B3N2As (I-4m2, #119), ε_biax = +0.8% in the (001) plane by HSE06 -> calculated band gap 1.72 eV
wurtzite ZnO (P63mc), +2.25% uniaxial strain along [0001], other dimensions held by PBE -> calculated band gap 0.76 eV [experimental value: unstrained ZnO (P63mc): band gap = 3.4 eV (298 K)]
InGaAlP3 (P3m1) by GW (G0W0@PBE) -> calculated band gap 1.85 eV
BaSrCl4 (P4/mmm, #123) by PBE -> calculated band gap 5.12 eV
AlBN2 (P-4m2, #115) by HSE06@PBE -> calculated band gap 4.45 eV
osmium monosilicide (Pm-3m, #221) by WC -> calculated band gap 0.00 eV [experimental value: OsSi (cubic, P213): band gap = 0.34 eV]
ringwoodite (magnesium orthosilicate), pressurized to 2.5 GPa by revTPSS -> calculated band gap 5.12 eV [experimental value: Mg2SiO4 (forsterite, Pnma) at ambient pressure: band gap = 8.4 eV (single crystal)]
fcc copper, ε_biax = -0.75% in the (001) plane by PBEsol -> calculated band gap 0.00 eV [experimental value: unstrained Cu (Fm-3m): band gap = 0 eV (a metal, no gap)]
hafnia (P3221, #154) by r2SCANh -> calculated band gap 5.76 eV [experimental value: HfO2 (monoclinic, P21/c): band gap = 5.7 eV]
zircon-type hafnium orthosilicate, pressurized to 6 GPa by GLLB-SC -> calculated band gap 8.97 eV [experimental value: HfSiO4 (amorphous) at ambient pressure: band gap = 6.0 eV]
zinc-blende aluminium phosphide, pressurized to 6 GPa by PBEsol+D3 -> calculated band gap 1.30 eV [experimental value: AlP (F-43m) at ambient pressure: band gap = 2.45 eV (300 K, indirect absorption edge)]
cadmium diarsenide (I4122, #98) by PBEsol -> calculated band gap 0.25 eV [experimental value: band gap = 1.0 eV (298 K)]
half-Heusler lithium zinc arsenide, pressurized to 12 GPa by r2SCAN+rVV10 -> calculated band gap 1.11 eV [experimental value: LiZnAs (F-43m) at ambient pressure: band gap = 1.5 eV (direct)]
nitratine (NaNO3) (R-3c), at 5 GPa by r2SCAN -> calculated band gap 3.64 eV
2H-aluminum nitride, ε_biax = -2% in the (0001) plane by r2SCAN+rVV10 -> calculated band gap 5.29 eV [experimental value: unstrained AlN (2H, P63mc): band gap = 6.2 eV (direct)]
KLiS (P4/nmm) by PBE0@PBE -> calculated band gap 4.99 eV